{"compound": "(110)-oriented tetragonal WSi2 surface", "system": "11.4 Å slab", "method": "DFT-PBEsol", "electron work function [eV]": 4.4, "measured": "WSi2 (I4/mmm): work function 4.7 eV (approximate mid-value of reported values)"}
{"compound": "(010)-oriented PdTiSi2 surface", "space_group": "Pmn2_1", "system": "11.8 Å slab", "method": "DFT-PBEsol", "electron work function [eV]": 4.7}
{"compound": "(010)-oriented ZnNiS4 surface", "space_group": "P2_1/c", "system": "11.4 Å slab", "method": "DFT-r2SCAN", "electron work function [eV]": 4.9}
{"compound": "Sn3HfTe6S2", "system": "ultrathin sheet", "method": "DFT (LDA)", "remark": "doubtful", "electron work function [eV]": 5.6}
{"compound": "WTe2", "space_group": "Pmn2_1", "system": "ultrathin sheet, 3L", "method": "rev-vdW-DF2", "electron work function [eV]": 4.4, "measured": "WTe2 (Pmn21): work function 4.9 eV ((001) face, laser ARPES)"}
{"compound": "IrO2", "system": "sheet", "method": "DFT-HSE06", "remark": "doubtful", "electron work function [eV]": 7.3}
{"compound": "MnP-type IrSi", "space_group": "Pnma", "system": "(001) surface, 6.3 Å film", "method": "DFT-PBEsol", "electron work function [eV]": 5.0, "measured": "IrSi (Pnma): work function 5.08 eV (photoemission in UHV)"}
{"compound": "(010)-oriented NiPtGe2 surface", "space_group": "P2_1/m", "system": "5.4 Å slab", "method": "DFT (LDA)", "electron work function [eV]": 4.8}